* germanium monoarsenide (GeAs) (space group C2/m, No. 12): DFT-HSE06 computed Eg^dir 0.73 eV, computed Eg (with SOC) 0.71 eV; vs measured: band gap = 0.8 eV (monoclinic layered, single crystal, 77 K, scanning tunnelling spectroscopy)
* CaInCrSe4 (space group Imma): DFT-r2SCAN ΔHf -1.1 eV atom⁻¹
* orthorhombic TNSe: r²SCAN+rVV10 net magnetic moment μ 0.0 Bohr magnetons per atom
* Hf₄In₂CN (space group P3̄m1, No. 164), neutral N vacancy (V_N), nitrogen chemical potential at its upper limit: DFT-r2SCAN energy of formation 4.3 eV
* Ag₂Al₂TeS₃ (space group C2, No. 5): DFT-r2SCAN mean atomic volume 23 Å^3/atom
* Hf₃Te (space group P4/nmm, No. 129): DFT-r2SCAN net magnetic moment μ 0.0 Bohr magnetons per atom
* Ti₂SiC (space group P6₃/mmc, No. 194), As as a dilute alloying solute: DFT-r2SCAN C-site substitutional solution enthalpy of As 1.72 eV, E_sol(As_C) at the solubility limit 2.77 eV, ΔV per As-for-C substitution 14.5 Å^3
* BaPb2Br6 (space group P-31m): r²SCAN+rVV10 elastic shear modulus 6 GPa, Young's modulus 15 GPa
* RbBaMn₄As₄ (001) surface (space group P4/mmm, No. 123): DFT-r2SCAN work function φ 2.0 eV
* Nb₂Mn₃Co (space group P6₃/mmc, No. 194): DFT-r2SCAN maximum on-site magnetic moment 2.76 μB, magnetisation μ0M 0.00 T, modulus of the electron spin polarization P(EF) 0.00 %, magnetic energy difference ΔE = E_other − EFM (lowest-energy other order) -52 meV per magnetic atom
* CuNbTe₂ (space group P2₁/m, No. 11): DFT-r2SCAN theoretical density 7.53 g cm⁻³, energy relative to competing phases 24 meV atom⁻¹, E_coh 4.12 eV atom⁻¹, total density of states (TDOS) at EF 0.34 per eV per atom
* La₃SiN (space group Pnma, No. 62): DFT-r2SCAN ΔHf -1.0 eV atom⁻¹
* RhSbS (space group P213): a search for surface states (r²SCAN) computed Eg(surface, semilocal) 0.49 eV
* Sb₈Se₃S₉ (space group P1̄, No. 2): DFT-HSE06 computed Eg^dir 1.81 eV
* Lu2Mn2O7 (space group Fd-3m): DFT-r2SCAN bulk elastic modulus 221 GPa
* Li₂Rh₂C (space group P4/mmm, No. 123), face: (0 0 1): a learned potential, on slabs that it relaxed and DFT didn't ⟨γ⟩_Wulff (MLIP-relaxed slabs, not DFT-relaxed) 1.66 J/m², area fraction of the dominant facet family in the Wulff shape (MLIP-relaxed slabs, no DFT relaxation) 22 %, flatness of the equilibrium crystal shape from slabs relaxed with a machine-learning potential rather than DFT 1.62, equilibrium morphology elongation (slabs optimised with an ML potential, not with DFT) 1, sphericity of the equilibrium crystal shape from slabs relaxed with a machine-learning potential rather than DFT 0.93, area fraction of {001} facets in the Wulff shape (MLIP-relaxed slabs, no DFT relaxation) 22.2 %
* La₂Ni₉Al (space group Cmmm, No. 65): DFT-r2SCAN average vacancy-set energy 1.35 eV
* ScHf2N3 (space group P-3m1), neutral N vacancy: DFT-r2SCAN change in total supercell magnetisation on introducing a vacancy 0.00 μB
* BaCuSiTe₃ (102̄) surface (space group Pc, No. 7): DFT-r2SCAN surface formation energy 0.3 J/m²
* Cs2Zn3GeSb4 (space group Ibam): DFT-r2SCAN net magnetic moment μ 0.0 Bohr magnetons per atom
* Sc₅Rh₄Ag (space group P4/mmm, No. 123): DFT-r2SCAN computed energy gap 0.0 eV
* TiAuGa₂ (100) surface (space group P4/mmm, No. 123): DFT-r2SCAN surface formation energy 1.4 J/m²
* TiNbSbO6 (space group Pna21): DFT-r2SCAN theoretical density 5.13 g cm⁻³, energy relative to competing phases 58 meV atom⁻¹, E_coh 5.98 eV atom⁻¹
* Pu2O2Te (space group I4/mmm): DFT-r2SCAN elastic shear modulus 39 GPa, Young's modulus 100 GPa